ZrO2 in P3121; HSE; computed smallest direct gap: 6.149 eV [expt.: ZrO2 (monoclinic, P21/c): smallest direct gap 5.3 eV (electron energy loss spectroscopy)]
Au2STe2, isolated sheet; HSE (remark: doubtful: this k-mesh is coarse for a metal); work function: 5.23 eV
Zn4S3Se in P3m1; revPBE+D3; computed smallest direct gap: 1.835 eV
In2GaSb3 (indium gallium antimonide) in Imm2; GGA-PBE; shear modulus (Hill average): 21.75 GPa; Young's modulus (Hill average): 55.04 GPa; Poisson's ratio (Hill average): 0.265; Vickers hardness (empirical estimate): 3.285 GPa; longitudinal speed of sound in a polycrystal: 3.560 km/s; transverse speed of sound in a polycrystal: 2.012 km/s
FeN in Fm-3m; GGA-PBE (remark: not the ground state; doubtful); volume: 8.3 Å³ per atom [expt.: FeN (F-43m): volume 9.99 Å³/atom (diffraction)]
ZrTe2 in P-3m1, +0.5% biaxial strain in the (0001) plane; PBE+D3(BJ); density of states within about 0.2 eV of the Fermi level: 0.328 states/eV per atom; mean Fermi velocity: 5.266 10⁵ m/s; energy relative to the unstrained cell: 0.252 meV/atom; mean in-plane stress, positive in tension: 0.428 GPa
AlGaP2 in P3m1, -1% biaxial strain in the (0001) plane; GFN1-xTB (tight binding); energy relative to the unstrained cell: 2.160 meV/atom; mean in-plane stress, positive in tension: -1.609 GPa
KYIrO4 in I4mm; r²SCAN; density of states within about 0.2 eV of the Fermi level: 0.499 states/eV per atom; spin polarisation near the Fermi level: -79.75 %; largest spin moment on one atom: 0.592 μB
ordered Mg0.5Cd0.25Zn0.25S in I-42m, (001) in-plane biaxial strain of +2.4%; HSE06@PBE; computed band gap: 3.12 eV
BiAlO3 (bismuth aluminum oxide) in I4/mcm; SevenNet-0 (machine-learned potential); formation energy: -2.09 eV per atom
ordered Rb0.5Na3.5NiO3 in C2/m; PBE+U; lattice constant a: 10.94 Å; lattice constant b: 4.375 Å; lattice constant c: 10.80 Å; β of the conventional cell: 91.30 °
YGaAlN3 (yttrium gallium aluminum nitride) in P3m1; GW (G0W0 from PBE); computed band gap: 1.77 eV